Simulation summary

HSE06 gives L12 TiAl3 in No. 221 (remark: doubtful: it includes the strain energy of another functional's geometry) a formation enthalpy of -0.41 eV per atom. As measured, TiAl3 (I4/mmm) has a formation enthalpy of -147.7 kJ/mol, or -0.3827 eV/atom (298 K, direct reaction calorimetry). rVV10 predicts that PtAlF6 in No. 12 has an atomic volume of 12.6 Å³/atom. mTASK predicts that SnSi4O9 in C2 has a hole conductivity effective mass (directional harmonic mean) of 3.274 m0. HSE06 predicts that Y2CuTe in No. 160 (on the lattice of Y2PdTe) has a density of electronic states g(E) within roughly 0.2 eV on either side of the Fermi level of 0.656 states/eV per atom and a mean Fermi velocity ⟨v_F⟩ of 3.315 10⁵ m/s. r2SCAN+SOC gives PtSe in No. 160 (+3% biaxial strain in the (0001) plane) an atomic volume of 19.8 Å³/atom. HSE06 gives KMgTlF4 in No. 107 a calculated direct band gap of 5.132 eV. r2SCAN+D3(BJ) gives BaPbI in No. 166 (+3% uniaxial strain along [11-20]) a lowest zone-centre optic mode frequency (negative when imaginary) of 35.63 cm^-1. r2SCAN+D3(BJ) predicts that SrMg2Sb2O8 in No. 148 (on the lattice of SrMg2P2O8) has a lowest zone-centre optic mode frequency (negative when imaginary) of 106.8 cm^-1, a ⟨ε_∞⟩ of 3.649, a directionally averaged long-wavelength refractive index of 1.910 and an optical birefringence (extraordinary minus ordinary) of -0.016. r2SCAN+rVV10 gives W2GeP in No. 99 a formation enthalpy of -0.07 eV per atom. HSE06 predicts that Zr3AuN in No. 221 has a density of electronic states g(E) within roughly 0.2 eV on either side of the Fermi level of 0.409 states/eV per atom. HSEsol gives In2BiSbSe4 in P2/m a calculated bandgap of 0.00 eV. SCAN predicts that ZrTaAg in No. 129 has an atomic volume of 18.8 Å³/atom.